Calculated properties

Q: What does PBE+U give for VO (space group R-3m)?
A: The volume is 10.4 Å³ per atom.
Measurements on VO (Fm-3m) find a volume of 8.74 Å³/atom (diffraction).

Task: estimate the G₀W₀@r2SCAN result for Th$_{2}$YSiN$_{5}$ (space group No. 116).
Answer: theoretical excess of the least direct gap over the band gap by G0W0, before the exciton 0.00 eV

Q: What does optB86b-vdW give for 2H-TaSe$_{2}$?
A: The volume is 21.8 Å³ per atom.
When it is measured, the volume is 21.58 Å³/atom (diffraction).

Task: estimate the r2SCAN result for CuRuTi$_{2}$ (space group No. 225).
Answer: density 7.52 g/cm³, energy above competing phases 89 meV/atom, cohesive energy 5.29 eV/atom and states at Fermi level 0.70 per eV per atom